GGA-PBEsol predicts that MgIn (R-3m) has an electronic DOS in a window of about ±0.2 eV centered on the Fermi energy of 0.380 states/eV per atom, an average Fermi velocity of 12.01 10⁵ m/s, an orientationally averaged unscreened plasma frequency of 8.503 eV, a ħω_p,ab of 9.004 eV, a ħω_p,c of 7.399 eV and a ρ_0λ averaged over transport directions of 9.221 10⁻¹⁶ Ω m².
WC predicts that Sr2PbNbO6 (P4/mmm, no. 123) (remark: without LO-TO splitting) has a top zone-centre optical mode of 741 cm-1.
GGA-PBEsol gives titanium(IV) oxide (P3221, no. 154) (+1.6% biaxial strain in the (0001) plane, other dimensions held) an average nearest-neighbour interatomic distance of 1.821 Å, a min. Ti–1NN distance of 1.821 Å and a maximum first-shell Ti–neighbour separation r_max of 1.821 Å.
SevenNet-0 (machine-learned potential) gives ScInGa2S6 (R3, no. 146) a bulk modulus K of 74 GPa.
revPBE gives Nb2TaMoP4 (P-6m2, no. 187) an electronic DOS in a window of about ±0.4 eV centered on the Fermi energy of 0.343 states/eV per atom.
rigid-ion Morse (force field) gives CoNiO2 (P2/m, no. 10) (remark: doubtful) a volume per atom of 9 A^3/atom.
MACE-MPA-0 (machine-learned potential) predicts that TiNbMo2N4 (Cm, no. 8) has a heat of formation of -0.8 eV/atom.
PET-MAD-S 1.6 (machine-learned potential) gives cadmium gallium oxide spinel (+2% uniaxial strain along [110], other dimensions held) an energy relative to the unstrained structure of 3.779 meV/atom and an applied uniaxial stress (σ > 0 for tension) of 5.286 GPa.
GGA-PBEsol gives Sc2TaVO8 (I-4, no. 82) (-3% biaxial strain in the (001) plane) an energy relative to the unstrained structure of 25.94 meV/atom and a ⟨σ_∥⟩ (tension positive) of -13.64 GPa.
r²SCAN predicts that a 2D sheet of SbScSe2Te (remark: doubtful) has an E_vac − E_VBM of 4.9 eV.
DFT-LDA predicts that CdZn3S2Se2 (P3m1, no. 156) (-1.2% biaxial strain in the (0001) plane) has an effective mass of electrons of 0.08 m_0.
GGA-PBEsol gives La4O3S3 (P2/m, no. 10) (at 6 GPa) a volume per atom of 20 A^3/atom.
revPBE predicts that rock-salt HfN (Fm-3m) (remark: without LO-TO splitting) has a top zone-centre optical mode of 476 cm-1.
GGA-PBEsol gives TiSO5 (Pnma, no. 62) (+1.6% biaxial strain in the (001) plane, other dimensions held) an average nearest-neighbour interatomic distance of 1.568 Å, a min. S–1NN distance of 1.466 Å and a maximum first-shell S–neighbour separation r_max of 1.490 Å.
MACE-MPA-0+D3(BJ) (machine-learned potential) gives 1T-stannic sulfide (+1% biaxial strain in the (0001) plane) a lowest optical phonon frequency at Γ (imaginary shown as negative) of 199.1 cm-1.
GGA-PBEsol gives Sc4C3N (Pm-3m, no. 221) (remark: without LO-TO splitting) a top zone-centre optical mode of 494 cm-1.
PET-OMAD-S (machine-learned potential) gives CdZnSSe (R3m, no. 160) (on the lattice of HgZnSSe) a VRH shear modulus G of 22.06 GPa, an isotropic Young's modulus in the Voigt–Reuss–Hill (VRH) scheme of 58.77 GPa, a single-crystal elastic constant C11 of 92.84 GPa, a single-crystal elastic constant C12 of 42.42 GPa, a single-crystal elastic constant C13 of 37.39 GPa and a single-crystal elastic constant C33 of 104.9 GPa.
GGA-PBEsol predicts that FeAlO3 (R-3, no. 148) has a net spin moment of 0.0 Bohr magnetons per atom. Measurements on FeAlO3 (orthorhombic, Pna21) find a saturation moment per atom of 0.08 μB (powder, approximate, spontaneous magnetization per Fe).
GGA-PBEsol predicts that Ta2Si (P-3m1) has an electronic DOS in a window of about ±0.2 eV centered on the Fermi energy of 0.421 states/eV per atom, an average Fermi velocity of 4.798 10⁵ m/s, an orientationally averaged unscreened plasma frequency of 4.525 eV, a ħω_p,ab of 4.779 eV, a ħω_p,c of 3.968 eV and a ρ_0λ averaged over transport directions of 14.74 10⁻¹⁶ Ω m².
GGA-PBE predicts that Ti5HfCN5 (Cm, no. 8) (-0.5% uniaxial strain along [100]) has a maximum first-shell Hf–neighbour separation r_max of 2.205 Å and a mean lateral strain ε_lat of 0.090 %.
GGA-PBE gives Ba3SrNb2O9 (P63/mmc, no. 194) (-2.25% biaxial strain in the (0001) plane, other dimensions held) a theoretical smallest direct gap of 3.487 eV.
GGA-PBE predicts that Mg2CdZnO4 (P4/mmm, no. 123) (-1% biaxial strain in the (100) plane) has an energy relative to the unstrained structure of 1.767 meV/atom and a ⟨σ_∥⟩ (tension positive) of -2.446 GPa.
CHGNet 0.3.0+D3(BJ) (machine-learned potential) gives Sb2Te3 (R-3m) (remark: without LO-TO splitting) a top zone-centre optical mode of 124 cm-1. Experiment gives it a highest zone-centre phonon of 165 cm⁻¹ (rhombohedral, Raman spectroscopy).
DFT-LDA predicts that La3FeAl2O9 (P4/mmm, no. 123) (at 4 GPa) (remark: doubtful: the k-mesh, or the interpolation on it, may be too coarse) has a maximum atom-resolved spin moment of 2.297 μ_B.
DFT-LDA gives SnSi2Ge3 (I-4m2, no. 119) a single-crystal elastic constant C44 of 57.89 GPa, a Voigt-Reuss-Hill Poisson ratio ν_VRH of 0.235, an estimated Vickers hardness (empirical correlation) of 7.257 GPa, a longitudinal sound speed in the polycrystalline material of 5.412 km/s, a polycrystalline transverse sound velocity of 3.187 km/s and a Debye temperature from elastic wave velocities of 369.9 K.
GGA-PBE gives dialuminum tritelluride (R3, no. 146) a volume per atom of 33 A^3/atom.
GGA-PBE predicts that Sn3Ge4S7 (C2/m, no. 12) has a theoretical band gap of 0.0 eV.
GGA-PBE predicts that rock-salt strontium monoxide has a volume per atom of 17 A^3/atom. Measurements on SrO (Fm-3m) find a volume of 17.01 Å³/atom (diffraction).
MACE-MPA-0 (machine-learned potential) gives NaLiTa2S6 (R3) (remark: without LO-TO splitting) a top zone-centre optical mode of 456 cm-1.
HSE predicts that YScN2 (P3m1, no. 156) (+3% uniaxial strain along [0001]) has a theoretical smallest direct gap of 1.672 eV.
GGA-PBEsol predicts that Zn4VN4 (P-43m, no. 215) (at 5 GPa) has an a of 4.651 Å, a crystal density of 6.080 g/cm3, an average nearest-neighbour interatomic distance of 1.977 Å, a min. Zn–1NN distance of 2.055 Å, a maximum first-shell Zn–neighbour separation r_max of 2.326 Å and a dilatation ΔV/V of -2.736 %.
HSE06@PBE gives CaC2-type barium dioxide a theoretical band gap of 3.9 eV.